DFT results

According to DFT-r2SCAN, orthorhombic YHfB<sub>8</sub> in Cmmm has a mean atomic volume of 9.6 Å^3/atom.
According to r2SCAN+rVV10, monoclinic Cu<sub>2</sub>Pt<sub>3</sub>S<sub>4</sub> in P2<sub>1</sub>/c has a mean atomic volume of 16.8 Å^3/atom.
At the DFT-r2SCAN level, Ta2V3CoOs2 in Pm shows a mean atomic volume of 14.4 Å^3/atom.
At the DFT-r2SCAN level, LiCoCrO4 in P4122 shows a mean atomic volume of 9.3 Å^3/atom.
According to r2SCAN+rVV10, cubic KFe(CN)<sub>3</sub> in Fm-3m has a mean atomic volume of 15.1 Å^3/atom.
According to DFT-r2SCAN, rhombohedral Na<sub>4</sub>Hg<sub>3</sub>Ga in R-3m has a mean atomic volume of 22.6 Å^3/atom.
According to DFT-r2SCAN, rhombohedral Na<sub>2</sub>V<sub>2</sub>B<sub>2</sub>O<sub>9</sub> in R-3 has a mean atomic volume of 13.1 Å^3/atom.
At the r2SCAN+rVV10 level, KAgPdCl₆ in R3 shows a mean atomic volume of 25.1 Å^3/atom.
At the r2SCAN+rVV10 level, rhombohedral Sb<sub>2</sub>As<sub>2</sub>Te<sub>3</sub> in R-3m shows a mean atomic volume of 27.8 Å^3/atom.
At the DFT-PBE level, tetragonal LiNbWO<sub>6</sub> in P-42<sub>1</sub>m shows a mean atomic volume of 11.7 Å^3/atom. When it is measured, the volume is 11.29 Å³/atom (diffraction).
At the DFT-PBE level, monoclinic LuCu<sub>5</sub>S<sub>4</sub> in P2<sub>1</sub>/m shows a mean atomic volume of 17.4 Å^3/atom.
At the r2SCAN+U level, triclinic Mn<sub>5</sub>VO<sub>8</sub> in P-1 shows a mean atomic volume of 11.2 Å^3/atom.
At the DFT-r2SCAN level, tetragonal MoPt<sub>2</sub>Al<sub>7</sub> in P4mm shows a mean atomic volume of 16.3 Å^3/atom.
According to DFT-PBE, cubic Hf<sub>3</sub>PtN in Pm-3m has a mean atomic volume of 16.8 Å^3/atom.
According to r2SCAN+U, NaBaVO4 in P3 has a mean atomic volume of 15.4 Å^3/atom.
At the r2SCAN+rVV10 level, K4W2O6S2·3H2O in C2/c shows a mean atomic volume of 15.9 Å^3/atom.
According to DFT-r2SCAN, monoclinic NaPdF<sub>4</sub> in P2<sub>1</sub>/c has a mean atomic volume of 13.6 Å^3/atom.
At the DFT-r2SCAN level, cubic CaAu<sub>4</sub>Bi in F-43m shows a mean atomic volume of 21.3 Å^3/atom.
At the DFT-r2SCAN level, ZrMoSb4 in Cm shows a mean atomic volume of 23.4 Å^3/atom.
According to DFT-PBE, hexagonal Fe<sub>2</sub>ZnN in P6<sub>3</sub>/mmc has a mean atomic volume of 10.6 Å^3/atom.
According to r2SCAN+rVV10, orthorhombic Na<sub>2</sub>MnCl<sub>4</sub> in Pbam has a mean atomic volume of 21.9 Å^3/atom. In experiments on Na2MnCl4 (Pbam), the volume is 22.66 Å³/atom (diffraction).
At the DFT-r2SCAN level, Cu3Fe4ThO12 in Im-3 shows a mean atomic volume of 10.1 Å^3/atom.
According to DFT-PBE, cubic FePCl<sub>8</sub> in F-43m has a mean atomic volume of 36.2 Å^3/atom.
According to r2SCAN+U, Sc3V2F15 in P2/m has a mean atomic volume of 16.2 Å^3/atom.